DFT results

compound, space group, case, theory, remark, theoretical band gap [eV], experiment
Hf2ZrPb3, "Cmmm, No. 65", -, rev-vdW-DF2, -, 0.0, -
Ba2CaNbO6, "C2/m, No. 12", "-4.5% uniaxial strain along [100], other dimensions held", HISS, -, 0.0, -
MnCoNiSn, "F-43m, No. 216", on the lattice of MnCoNiAl, r²SCAN, -, 0.0, -
AlBP2, P3m1, +0.5% uniaxial strain along [1-100], HSE, -, 1.2, -
eta-AuSn4, Ccce, "+1.6% biaxial strain in the (010) plane, other dimensions held", LDA, -, 0.0, -
Ga4PAs3, Pm, on the lattice of Al4PAs3, PBEsol+D3, -, 0.7, "Ga4PAs3 (alloy, F-43m): band gap 1.72 eV (film, photoluminescence)"
La3YAs4, "Cmmm, No. 65", -, HSE, -, 0.0, -
MgZrN2, R-3m, +2% biaxial strain in the (0001) plane, HSE, -, 2.1, -
Sc3CuO6, P-1, -, HSE, -, 2.2, -
LaYCoNiSe6, "R3, No. 146", -, rSCAN, -, 0.0, -
Ti3NiPd2Ge3, "Amm2, No. 38", +4.5% uniaxial strain along [100], mBEEF, -, 0.0, -
B5N2P2As, I-4m2, -, GFN1-xTB (tight binding), -, 2.2, -
Cu3SbS4, "P-43m, No. 215", -, HISS, doubtful, 0.7, "Cu3SbS4 (famatinite, I-42m): band gap 0.74 eV (298 K)"
Mg2Cd2SeTe3, Fmm2, -, HSE, -, 2.2, -
γ-TiCu, -, +2.4% biaxial strain in the (100) plane, r2SCAN+D3(BJ)-ATM, -, 0.0, -
TiAlCo2, P4/mmm, -, r²SCAN, -, 0.0, -
AlB3N4, P-43m, +1.5% uniaxial strain along [111], GFN1-xTB (tight binding), -, 5.1, -
A15 V3Si, Pm-3n, -, HISS, -, 0.0, "band gap 0 eV (a metal, no gap)"
ScZrZn6, "P-6m2, No. 187", -, HISS+SOC, -, 0.0, -
Al3Ga2As5, Imm2, -, HISS, -, 2.3, -
AuInSb2, Pmm2, -, HSE, doubtful: it relaxed to a cell whose proportions differ from the given one's by over 8%, 0.0, -
Tl2SiCl6, "Fm-3m, No. 225", -, HSE, -, 4.5, -
BaSn2F6, Immm, -, HSE, -, 4.6, -
EuCuCoP2, "I-4m2, No. 119", -, GGA-PBEsol, -, 0.0, -